DFT results

crystal & space group & system & theory & remark & result & measured \\
\hline
rocksalt LiCl & - & (001)-plane biaxial strain: +1% & PBE+D3(BJ) & without LO-TO splitting & highest phonon wavenumber at q = 0 (without LO–TO splitting) 244 cm^-1 & LiCl (Fm-3m): highest zone-centre phonon 201 cm⁻¹ (film, far-infrared transmission) \\
Ba2ZrPbO6 & I4/m & - & DFT-LDA & - & average volume per atom 14.7 Å³/atom & - \\
Pb2CuTeO6 & I4/m & - & DFT-LDA & - & magnetization M 0.10 μB/atom & - \\
In1 N8 Sc6 Y1 & Cmmm, #65 & (001)-plane biaxial strain: +3% & DFT (PBE) & - & computed minimum direct energy gap 0.372 eV & - \\